Computed values

orthorhombic Ir₅PdGe₂Si (Amm2) | DFT-PBEsol | atomic volume: 14.4 Å3/atom
orthorhombic Ti₃Pt₃Ge₂Si (C222₁) | DFT (r2SCAN) (remark: doubtful: it includes the strain energy of another functional's geometry) | ΔEf: -1.01 eV/atom
Ta₃AlC₂ MAX phase | DFT (r2SCAN) | atomic volume: 13.2 Å3/atom [measured: volume = 13.18 Å³/atom (293 K, diffraction)]
monoclinic In₃GaN₄ (Cm), (100) in-plane biaxial strain of -2.4% | DFT-PBEsol | unit cell dimension a: 12.77 Å | length of lattice vector b: 3.360 Å | c-axis length: 5.837 Å | mass per unit volume: 6.995 g/cm3 | ⟨dNN⟩: 2.030 Å | shortest Ga–neighbor distance in the first coordination shell: 1.950 Å
rhombohedral InGaSe₂ (R3m), (0001) plane strained biaxially by +2%, remaining dimensions unchanged | PET-MAD-S 1.6+D3(BJ) (machine-learned potential) (remark: without LO-TO splitting) | highest Γ-point phonon frequency: 260 1/cm
tetragonal ZnHgSe₂ (P-4m2) | DFT (LDA) | ΔEf: -0.41 eV/atom
cubic perovskite PbSnO₃ (Pm-3m) | HSEsol | computed band gap: 2.51 eV [measured: PbSnO3 (Fd-3m): band gap = 2.8 eV (powder, UV-vis diffuse reflectance)]
Mg2ZnO3 (P-3m1), -1.6% biaxial strain in the (0001) plane | rigid-ion Morse (force field) | elastic strain energy: 5.637 meV atom⁻¹ | mean in-plane normal stress in the tension-positive convention: -6.191 GPa
rhombohedral Zr₃CN (R3c) | LAK | atomic volume: 15.4 Å3/atom
trigonal ScInAl₂N₄ (P3m1), (11-20) in-plane biaxial strain of -0.75% | DFT-PBE | unit cell dimension a: 3.319 Å | c-axis length: 10.68 Å | mass per unit volume: 4.366 g/cm3 | ⟨dNN⟩: 1.953 Å | shortest In–neighbor distance in the first coordination shell: 2.098 Å | distance from indium to the furthest atom in its first coordination sphere: 2.215 Å
tetragonal Sc₄CoP (P4/mcc) | DFT-PBE | ΔEf: -0.59 eV/atom
TaNbW2Se8 (Pmm2), -2.4% biaxial strain in the (010) plane | r2SCAN+D3(BJ) | computed band gap: 0.00 eV